## Ga3AlInAsSb4 (Cm)
GGA-PBE results
remark: doubtful: it includes the strain energy of another functional's geometry
ΔE_mix vs. Cm Ga3Al2AsSb4 and Cm Ga3In2AsSb4: 1.872 meV atom⁻¹

## TaSi3C4 (P3m1), scandium-for-tantalum substitution (ScTa), 1 in every 4 substituted
GGA-PBE results
lattice constant a: 3.164 Å
c: 10.67 Å
⟨d⟩ from the doped site to its 4 NNs: 2.146 Å
relative variation of the volume per atom: 0.593 %

## niobium disilicide (P3212), neutral interstitial hydrogen atom (H_i), 27 atoms per supercell
r²SCAN results
largest displacement magnitude among host-lattice atoms: 0.134 Å

## ordered In0.5Ga0.5N, (11-20)-oriented film, slab thickness of about 8 Å, indexed in the ordered cell, In atoms nearest the surface replaced with Sb
GGA-PBE results
E_vac − E_VBM: 4.98 eV

## MoNb2WTa2C3N3 (Cm)
PET-OMat-S (machine-learned potential) results
Voigt–Reuss–Hill shear modulus: 162.5 GPa
polycrystalline Young's modulus (Hill): 416.9 GPa
highest Gamma-point phonon wavenumber of the calculated cell: 703.6 cm-1
ΔE_mix vs. P31m Ta2WNb3C3N3 and P31m Ta2WMo3C3N3: -6.241 meV atom⁻¹
polycrystalline Poisson's ratio ν (Hill average): 0.282
speed of sound (longitudinal, polycrystalline): 6.775 km/s

## R-manganese dioxide, (001) surface plane, 9.2 Å thick
GGA-PBE results
remark: not the ground state
largest single-site spin moment (m_max): 2.403 μB

## chlorine trifluoride (Cmc21)
PET-MAD-S 1.6+D3(BJ) (machine-learned potential) results
volume per atom: 14.5 A^3/atom
experiment: ClF3 (P21/c): volume 16.09 Å³/atom (diffraction)

## Ga3AsPSb (P1)
GGA-PBEsol results
density ρ: 5.140 g cm⁻³
average nearest-neighbor distance ⟨d_NN⟩: 2.421 Å
As–neighbour distance averaged over the 4 closest atoms: 2.461 Å
P–neighbour distance averaged over the 4 closest atoms: 2.382 Å

## Hf2TiS6 (hafnium titanium sulfide) (C2/m), freestanding sheet, 2L
PBE+D3(BJ) results
cleaving energy: 0.45 J/m2

## Na2LiNi3O6 (P-1), (001) surface, 12.4 Å film
GGA-PBEsol results
remark: doubtful
density of electronic states g(E) within roughly 0.2 eV on either side of the Fermi level: 0.211 states/eV per atom
spin polarization P close to the Fermi level: 95.24 %

## AlIn2AsSb2 (Imm2), (010) surface plane, 19.8 Å thick
DFT-LDA results
E_vac − E_VBM: 4.77 eV

## ordered Hf0.25Ti0.75O2 (Pm), neutral oxygen vacancy (VO) (site 6 of 8), 24-atom simulation cell, with respect to the elemental phases
SevenNet-0 (machine-learned potential) results
defect formation enthalpy ΔH_f: 6.30 eV

## yttrium dodecaboride (Fm-3m)
GGA-PBEsol results
volume per atom: 8.0 A^3/atom
experiment: volume 8.11 Å³/atom (diffraction)

## HfSSe (P3m1), freestanding sheet, 3L
r²SCAN results
calculated bandgap: 0.90 eV

## aluminum monoselenide (C2/m), freestanding sheet, 2L
r2SCAN+D4 results
hole conductivity effective mass (directional harmonic mean): 1.177 mₑ

## InAlGa6P6As2 (P1)
DFT-LDA results
remark: doubtful: it includes the strain energy of another functional's geometry
ΔE_mix vs. Cm Ga3AlP3As and Cm Ga3InP3As: 0.984 meV atom⁻¹

## MoPBr (P63mc), freestanding sheet, 4L
PBE+D3(BJ) results
remark: doubtful
work function φ: 3.45 eV

## ordered In0.5Ga0.5Se (P-3m1), neutral gallium vacancy (VGa), 32-atom simulation cell, with respect to the elemental phases
rev-vdW-DF2 results
defect formation enthalpy ΔH_f: 2.24 eV

## Pt2Mo-type VNi2 (Immm), (001) surface, 7.5 Å film
r2SCAN+rVV10 results
calculated bandgap: 0.00 eV

## In2AlP3 (P3m1), neutral Al vacancy, 24-atom cell, from the pure elements
MACE-MPA-0 (machine-learned potential) results
defect formation enthalpy ΔH_f: 3.63 eV

## 2H-tungsten disulfide, phosphorus-for-sulfur substitution (PS), +2% biaxial strain in the (0001) plane, 1/16 doping
DFT-LDA results
remark: doubtful: it includes the strain energy of another functional's geometry
ΔE_sub: 1.71 eV

## TiNi2Al3 (P-3m1), neutral Al-on-Ni antisite, 24-atom cell, from the pure elements
LAK results
remark: doubtful: it includes the strain energy of another functional's geometry
defect formation enthalpy ΔH_f: 0.38 eV

## Ru-Cu-Al compound RuCuAl4 (R-3m), neutral copper vacancy (VCu), 24-atom simulation cell, with respect to the elemental phases
r²SCAN results
remark: doubtful: it includes the strain energy of another functional's geometry
defect formation enthalpy ΔH_f: 1.27 eV

## NbW3Se8 (Pmm2)
r2SCAN+rVV10 results
density of electronic states g(E) within roughly 0.4 eV on either side of the Fermi level: 0.240 states/eV per atom

## BC8 carbon
rSCAN results
volume per atom: 5.5 A^3/atom
experiment: C (Fd-3m): volume 5.67 Å³/atom (293 K, diffraction)

## BaPtSb3 (barium platinum antimonide) (Fmm2)
r²SCAN results
density of electronic states g(E) within roughly 0.4 eV on either side of the Fermi level: 0.460 states/eV per atom

## B2NP (R3m), neutral interstitial hydrogen atom (H_i), 28 atoms per supercell
GFN1-xTB (tight binding) results
calculated max. energy gap near E_F: 0.799 eV
calculated highest occupied to lowest unoccupied eigenvalue gap: 0.000 eV

## TiZrGe2O8 (Immm)
revPBE results
remark: doubtful: it includes the strain energy of another functional's geometry
ΔE_mix vs. Cmmm TiGeO4 and Cmmm ZrGeO4: 3.792 meV atom⁻¹

## ordered Sn0.25Si0.25Ge0.5 (R3m), (11-20) surface plane, H-terminated 8.2 Å slab
DFT-LDA results
electron affinity χ: 3.71 eV

## Pb2Li6NaKO8 (P1), neutral lead vacancy (VPb) (site 1 of 2), 36 atoms per supercell
r²SCAN results
calculated max. energy gap near E_F: 0.841 eV
calculated highest occupied to lowest unoccupied eigenvalue gap: 0.841 eV

## Ga3Al3NAs5 (Pmm2), neutral Al vacancy (site 3 of 3), 24-atom cell
GGA-PBE results
average outward breathing displacement of the defect's nearest neighbours: -0.146 Å
largest displacement magnitude among host-lattice atoms: 0.194 Å

## ordered Sn0.5Si0.5O2 (Pmn21), (100) surface plane, 5.9 Å thick
GGA-PBEsol results
surface energy per unit area: 0.96 J/m2